Simulation summary

tetragonal RbCl2F (space group P4/mmm), +0.5% strain applied along the [100] axis
functional: DFT-PBEsol
energy relative to the unstrained cell: 0.049 meV/atom
uniaxial stress, positive in tension: 0.118 GPa

rock-salt indium monoselenide (space group Fm-3m), under biaxial strain of +2.25% in the (001) plane
functional: vdW-DF3-opt2
remark: doubtful: the k-mesh, or the interpolation on it, may be too coarse; without LO-TO splitting
highest zone-center phonon: 126 cm⁻¹
observed: unstrained InSe (gamma (layered), R3m): highest zone-centre phonon = 227 cm⁻¹ (Raman)

tetragonal Au4Si (space group I-42m)
functional: DFT (LDA)
volume: 17 Å³ per atom

LiNbIrIn (space group F-43m)
functional: PET-OMat-S (machine-learned potential)
volume: 16 Å³ per atom

L12 FePt3 (space group Pm-3m), +0.8% biaxial strain in the (001) plane
functional: DFT-HSE06
remark: not the ground state; without LO-TO splitting
highest zone-center phonon: 188 cm⁻¹

monoclinic Ti6NbMoGe4 (space group C2/m)
functional: DFT-PBEsol
bulk modulus: 154 GPa

trigonal In4P3As (space group P3m1)
functional: rev-vdW-DF2
volume: 27 Å³ per atom

trigonal MoHgInF6 (space group P312)
functional: PET-OMat-S (machine-learned potential)
lowest optical phonon at the zone centre (negative if imaginary): 13.57 cm⁻¹

tetragonal GeSi7 (space group I-42m), under biaxial strain of +2% in the (001) plane
functional: Tersoff (force field)
volume: 21 Å³ per atom

monoclinic MgPb3S4 (space group C2/m)
functional: DFT-r2SCAN
volume: 25 Å³ per atom

ScCd3AlO6 (space group R3m), at 12 GPa
functional: MACE-MPA-0 (machine-learned potential)
volume: 13 Å³ per atom

hexagonal TaAl (space group P63/mmc)
functional: DFT-HSE06
density of states within about 0.2 eV of the Fermi level: 0.329 states/eV per atom
mean Fermi velocity: 7.267 10⁵ m/s

VSnS2Se2 (space group P-3m1)
functional: rVV10
density of states within about 0.2 eV of the Fermi level: 0.318 states/eV per atom
spin polarisation near the Fermi level: 81.47 %
shear modulus (Hill average): 20.26 GPa
Young's modulus (Hill average): 51.80 GPa
elastic constant C11: 108.2 GPa
elastic constant C12: 37.73 GPa

Cu2CdSiSSe3 (space group Cm), +1.6% uniaxial strain along [100]
functional: DFT-HSE06
calculated band gap: 1.6 eV

tetragonal RbK2ReO4 (space group I-4), under biaxial strain of +1.6% in the (001) plane
functional: LC-ωPBE
calculated smallest direct gap: 9.254 eV
energy relative to the unstrained cell: 2.075 meV/atom
mean in-plane stress, positive in tension: 1.050 GPa

tetragonal ScNb2Ru3 (space group P4/mmm), lattice fixed to that of YNb2Ru3
functional: DFT (LDA)
density of states within about 0.2 eV of the Fermi level: 0.850 states/eV per atom

trigonal AlBN2 (space group P3m1), 2 GPa
functional: DFT-HSE06
calculated band gap: 5.6 eV

MnFeCoSn (space group Pmmm), on the lattice of MnCoRuSn
functional: DFT-HSE06
remark: doubtful; without LO-TO splitting
highest zone-center phonon: 266 cm⁻¹

tetragonal yttrium niobate (space group I41/a), -0.75% strain applied along the [001] axis
functional: DFT-PBEsol
lowest optical phonon at the zone centre (negative if imaginary): 104.8 cm⁻¹
mean electronic relative permittivity: 4.882
long-wavelength refractive index (mean over directions): 2.210
birefringence (extraordinary less ordinary index): -0.069

ω-Nb (space group P6/mmm)
functional: DFT-r2SCAN
volume: 18 Å³ per atom
observed: Nb (Im-3m): volume = 18.56 Å³/atom (diffraction)

monoclinic In2PbGeTe2 (space group Cm), under biaxial strain of +2% in the (001) plane
functional: r2SCAN+rVV10
remark: doubtful: differences from other cells or methods may come from unequal k-meshes, smearings or other settings; without LO-TO splitting
highest zone-center phonon: 222 cm⁻¹

Ba2PbF6 (space group Immm), +0.8% biaxial strain in the (010) plane
functional: DFT-r2SCAN
remark: without LO-TO splitting
highest zone-center phonon: 309 cm⁻¹

cubic Mg2GeS4 (space group Fd-3m)
functional: SevenNet-0+D3(BJ) (machine-learned potential)
volume: 19 Å³ per atom

orthorhombic NbMo2Al9 (space group Fmmm)
functional: PBEsol+DMFT
largest lasting moment of a d shell in the paramagnet: 0.262 μB
largest instantaneous moment of a d shell: 1.741 μB
mass enhancement of the quasiparticles: 1.170